Within r²SCAN-L, Mg5Au3 (P6_3/mcm, no. 193) (remark: doubtful) is found to have an average DOS within approximately ±0.4 eV of the Fermi level of 0.325 states/eV per atom. BaSr3La4N4Se4 (P1) was studied in AM05 (remark: doubtful: it includes the strain energy of another functional's geometry), where its ΔE_mix vs. Pca21 BaLaNSe and Pca21 SrLaNSe equals 10.24 meV per atom. Experimentally, ZnSnSb2 (I-42d) has a longitudinal speed of sound of 4.028 km/s (polycrystal, 295 K, ultrasonic pulse echo), a transverse speed of sound of 2.3 km/s (corrected for porosity, at room temperature, by ultrasonic pulse echo, on a sintered polycrystal of 85% density) and a Debye temperature of 243 K (polycrystal, from elastic constants, from pulse-echo speeds of sound extrapolated to zero porosity). Within DFT-PBEsol, ZnSnSb2 (I-42d) is found to have an elastic stiffness c44 of 29.64 GPa, a VRH Poisson's ratio of 0.288, an isotropic aggregate VP of 3.700 km s⁻¹, a polycrystalline transverse sound velocity of 2.018 km s⁻¹ and a Debye temperature derived from elastic moduli of 213.1 K. Fe substituting for Pt (next to 12 Pt) in Pt7Cu (Fm-3m) (1 in 28) was studied in DFT-PBEsol, where its a-axis lattice constant equals 7.744 Å, its ⟨dNN⟩ (dopant site, 12-fold coordination) equals 2.700 Å and its relative change in volume per atom equals -0.707 %. A film with its surfaces parallel to the (100) planes of PdNi4 (around 7 Å thick, {211} surface in the parent cubic setting, substitutional Co on the outermost Ni sites) was studied in WC, where its average DOS within approximately ±0.2 eV of the Fermi level equals 1.615 states/eV per atom, its spin polarization around the Fermi energy equals -80.20 % and its max. atomic spin moment ms equals 1.932 Bohr magnetons. Within DFT-HSE06, a Br_Te center (next to 1 Be and 3 Hg) in BeHg3Te4 (Amm2, no. 38) (1/16 substitution) is found to have a computed maximum gap around the Fermi energy of 0.578 eV and a computed E_gap (HOMO-LUMO) of 0.000 eV. A Lu_Ca center in calcium wolframate (CaWO4) (C2/c, no. 15) (1/4 substitution) was studied in DFT-PBEsol (remark: doubtful: it relaxed to a cell whose proportions differ from the given one's by over 8%), where its total spin moment per cell equals 1 Bohr magnetons and its max. atomic spin moment ms equals 0.168 Bohr magnetons. A S_O center (next to 6 Mg) in Mg6MnFeO8 (P4/mmm, no. 123) (1/16 substitution) was studied in DFT-PBEsol, where its average DOS within approximately ±0.4 eV of the Fermi level equals 0.217 states/eV per atom, its spin polarization around the Fermi energy equals 93.22 %, its total spin moment per cell equals 2 Bohr magnetons and its max. atomic spin moment ms equals 4.145 Bohr magnetons. Within PET-MAD-S 1.6 (machine-learned potential), a neutral V_Mg center in MgHgSeTe (Pmm2, no. 25) (32-atom host supercell, chemical potentials taken from the elemental phases) is found to have a formation energy E_f of 3.59 eV. A neutral Cu_i center in Hf2ZrS3Se3 (P31m, no. 157) (27-site supercell) was studied in r²SCAN+D3(BJ)-ATM (remark: doubtful), where its total spin moment per cell equals 0.462 Bohr magnetons and its max. atomic spin moment ms equals 0.042 Bohr magnetons. A Sn_Ti center (site 2 of 4) in ZrTiN2 (P4mm, no. 99) (25% Sn doping) was studied in DFT (LDA), where its average DOS within approximately ±0.4 eV of the Fermi level equals 0.389 states/eV per atom. A neutral V_Nb center (next to 1 Nb and 7 Ta) in Ta4Nb3 (R-3m, no. 166) (28-site supercell) was studied in optB88-vdW, where its average DOS within approximately ±0.4 eV of the Fermi level equals 1.267 states/eV per atom. Within DFT-PBEsol, Ta4Rh(110) (I4/m, no. 87) (5.0 Å thick) is found to have an average DOS within approximately ±0.2 eV of the Fermi level of 1.488 states/eV per atom. Within optB88-vdW, an As_Si center in MgLaPdSi2 (I-4m2, no. 119) (1/10 substitution) (remark: doubtful: it includes the strain energy of another functional's geometry) is found to have a substitutional energy of -0.56 eV. Ti2Nb2CN3 (C2/m, no. 12) was studied in r²SCAN+SOC, where its average DOS within approximately ±0.2 eV of the Fermi level equals 0.325 states/eV per atom. Within BEEF-vdW, LaScCuNi3 (P3m1, no. 156) is found to have a mean atomic volume of 17.6 Å³ per atom. Within r²SCAN+rVV10, ScNiAlN(100) (P4/nmm, no. 129) (9.9 Å thick) is found to have an E_vac − EF of 3.69 eV. Within DFT-r2SCAN, Nb substituting for Sc (site 3 of 3) in YSc3Cu4 (P4/mmm) (1 in 12) (remark: doubtful: the average over energy may be far from the value at the Fermi level itself, and can even change the other way) is found to have an average DOS within approximately ±0.4 eV of the Fermi level of 0.718 states/eV per atom. The (100) surface of YScTe (P4/nmm) (10.5 Å film) was studied in r²SCAN+SOC (remark: doubtful: it includes the strain energy of another functional's geometry), where its E_surf equals 0.90 J/m². A neutral V_Ag center in a sheet of Ag2RuBr6 (36-site supercell) was studied in DFT-r2SCAN, where its total spin moment per cell equals 9 Bohr magnetons and its max. atomic spin moment ms equals 1.342 Bohr magnetons. Within r²SCAN+rVV10+SOC, the (100) surface of AuAg2In (I-4m2) (4.2 Å film) is found to have an E_vac − EF of 4.36 eV. Within HSE03, Mg2ZnN2(110) (I4/mmm, no. 139) (6.6 Å thick) is found to have a computed direct band gap of 1.813 eV. La4YCu5(110) (P4/mmm, no. 123) (5.0 Å thick) was studied in BLYP, where its average DOS within approximately ±0.2 eV of the Fermi level equals 1.507 states/eV per atom. Rb2KCoH6(110) (Fm-3m, no. 225) (11.7 Å thick) was studied in DFT-HSE06, where its extent of the slab's atomic coordinates along the surface normal equals 10.78 Å and its closest atom–atom distance equals 1.530 Å. KNa2YBr3Cl3 (P1, no. 1) was studied in DFT-r2SCAN, where its ΔE_mix vs. R3 KNa2YCl6 and R3 KNa2YBr6 equals 2.045 meV per atom. The (010) surface of Sc3CoAg2 (Cmmm) (20.5 Å film) was studied in DFT-HSE06, where its average DOS within approximately ±0.2 eV of the Fermi level equals 0.596 states/eV per atom. Cd4MgS3TeSe (Cm, no. 8) was studied in DFT-HSE06, where its formation energy per atom equals -0.82 eV atom⁻¹. The (010) surface of Ga2SeTe2 (Cc) (7.0 Å film) was studied in DFT-r2SCAN, where its electron affinity χ equals 3.90 eV. Within r²SCAN+SOC, an Ag_Mg center in MgY4Ga3 (P4/mmm, no. 123) (1/4 substitution) is found to have an average DOS within approximately ±0.4 eV of the Fermi level of 0.521 states/eV per atom. Rb2NiBr5 (I4mm, no. 107) was studied in MACE-MPA-0 (machine-learned potential) (remark: without LO-TO splitting), where its ω_max(Γ) equals 269 cm⁻¹. Within DFT-r2SCAN, an In_Ni center in B2 NiMn (Pm-3m, no. 221) (1/16 substitution) is found to have an average DOS within approximately ±0.4 eV of the Fermi level of 0.491 states/eV per atom, a spin polarization around the Fermi energy of -36.60 % and a max. atomic spin moment ms of 3.903 Bohr magnetons. Within r²SCAN+SOC, Zn substituting for Pt (next to 4 Ag and 8 Pt) in ZrPt6Ag (P4/mmm) (4.17% Zn) is found to have an average DOS within approximately ±0.4 eV of the Fermi level of 0.685 states/eV per atom.